Ga3In2PAs4 (11-20) in R3m, no. 160, 8.2 Å film
functional: r²SCAN
electron affinity: 3.85 eV

Ni4Pd3Ge4Si in Fmm2, no. 42, Pd-site In (In_Pd) (site 1 of 2), 1 in 6
functional: LDA
remark: doubtful: it includes the strain energy of another functional's geometry
substitution energy: 1.30 eV

Sn2CuNi3 in P-6m2, no. 187
functional: PBE
density of states within about 0.2 eV of the Fermi level: 0.479 states/eV per atom

In3Ru in P42/mnm, no. 136
functional: r²SCAN
lattice constant a: 7.030 Å
lattice constant c: 7.306 Å
density: 8.195 g/cm³
mean distance to the nearest neighbour: 2.672 Å
shortest distance between two atoms: 2.655 Å
lab value: a = 6.995, c = 7.236 Å (powder X-ray diffraction)

ferroelectric NaNO2 (100), 7.1 Å film
functional: PBEsol
electron affinity: 3.23 eV

ZnHgCd3Se5 in Cm, no. 8, neutral vacancy on the Cd sublattice (V_Cd) (site 2 of 4), 40-atom cell, from the pure elements
functional: PBEsol
remark: doubtful: it relaxed to a cell whose proportions differ from the given one's by over 8%
formation energy: 2.89 eV

CrWO6 in Pmma, no. 51
functional: PBEsol
density of states within about 0.4 eV of the Fermi level: 0.160 states/eV per atom

ordered In0.5Ga0.5Sb in P3m1, no. 156
functional: PBEsol
remark: without LO-TO splitting
highest zone-center phonon: 207 cm⁻¹

In2PAs in Pm, neutral As vacancy (site 2 of 3), 24-atom cell, from the pure elements
functional: PET-OMAD-S+D3(BJ) (machine-learned potential)
formation energy: 2.21 eV

hexagonal graphite (C), neutral vacancy (V_C) (site 2 of 2), 36-atom cell, from the pure elements
functional: PET-OMat-S (machine-learned potential)
remark: doubtful: it includes the strain energy of another functional's geometry
formation energy: 7.46 eV

1T-GeI2, 2D sheet, 4 layers
functional: rev-vdW-DF2
hole mass (harmonic mean over directions): 3.714 m_e

Rb2CdHgF6 in Fm-3m
functional: PBE
bulk modulus: 52 GPa

CoCuSi2 in Pmn21, (100) surface, 3.4 Å film
functional: LDA
calculated band gap: 0.00 eV

WMoTe4, sheet
functional: PBE
work function: 4.39 eV

Mo7Ti in Cmmm, no. 65
functional: PBEsol
density of states within about 0.4 eV of the Fermi level: 0.540 states/eV per atom

In2NAs in Pmc21, no. 26
functional: r²SCAN+D3(BJ)
remark: doubtful: it includes the strain energy of another functional's geometry
formation energy: -0.12 eV per atom

YAlSi in Cmcm, (100) surface, 8.0 Å film
functional: r²SCAN
density of states within about 0.2 eV of the Fermi level: 0.437 states/eV per atom

Zr2HfN3 in P21/m, no. 11, neutral vacancy on the N sublattice (V_N) (next to 3 Hf and 3 Zr), 24-atom cell
functional: PBEsol
density of states within about 0.4 eV of the Fermi level: 0.347 states/eV per atom

NiCoSrAs2 (100) in I-4m2, no. 119, 4.0 Å film
functional: PBE
density of states within about 0.2 eV of the Fermi level: 0.635 states/eV per atom
spin polarisation near the Fermi level: -9.55 %

Bi3SbTe6, 2D sheet
functional: PW91
electron affinity: 4.56 eV

NiNaKF6 in F-43m, no. 216
functional: MS2
formation energy: -2.24 eV per atom

MoO3, 2D sheet
functional: HSE06@PBE
calculated widest gap near the Fermi level: 3.230 eV
calculated gap between filled and empty levels: 3.230 eV

beta-brass (ZnCu), (110) facet, 6.3 Å film
functional: PBE
mean distance to the nearest neighbour: 2.550 Å
distance between the film's outermost nuclei: 4.368 Å
shortest distance between two atoms: 2.527 Å

Rb3KSe2Br6Cl6 in R3m, no. 160
functional: PBE+D3
remark: doubtful: it includes the strain energy of another functional's geometry
energy of mixing from K2SeBr3Cl3 and Rb2SeBr3Cl3 in the R-3m structure: 0.304 meV/atom